DFT results

α-germanium(IV) nitride; DFT (LDA); volume 12.2 Å³/atom
monoclinic nickel(II) tungstate (space group P2/c, no. 13), neutral antisite W on the Ni sublattice (W_{Ni}), 24-atom cell; DFT-r2SCAN (remark: not the ground state); net spin moment of the cell 7.97 μB
Fe3Pt, slab cut parallel to the (111) plane, about 8 Å thick; DFT-PBE; work function 4.91 eV
tetragonal Hf3NbO8 (space group I-42m, no. 121), neutral O-site vacancy (V_{O}) (4-fold site), 24-atom cell; DFT-PBE; largest shift of a host atom 0.331 Å
tetragonal CaO6Sn2Sr (space group I-42m, no. 121); rigid-ion Morse (force field); highest zone-centre vibration of the computed cell 862.4 cm⁻¹
monoclinic GeNiPdSi (space group Pm, no. 6); DFT-r2SCAN; computed band gap 0.00 eV
tetragonal C3Ta2Zr (space group I4/mmm, no. 139); DFT-PBEsol; formation energy -0.77 eV/atom
CuPt-ordered InGaP2 (space group R3m), (11-20) surface, 6.1 Å film; PET-MAD-S 1.6 (machine-learned potential); surface energy 0.79 J/m2
orthorhombic ordered Hf0.5Ti0.5Si2(010) (space group Amm2, no. 38), 7.2 Å film; WC; computed band gap 0.00 eV
tetragonal copper(II) oxide (space group P42/mmc, no. 131); PET-MAD-S 1.6 (machine-learned potential); volume 10.7 Å³/atom [measured: CuO (C2/c): volume = 10.13 Å³/atom (diffraction)]
orthorhombic dicobalt carbide(100) (space group Pnnm, no. 58), 10.8 Å film; WC; computed band gap 0.00 eV
2H-niobium disulphide (space group P63/mmc, no. 194), two-dimensional crystal, 1 layer; DFT (LDA); density of states within about 0.2 eV of the Fermi level 0.863 states/eV per atom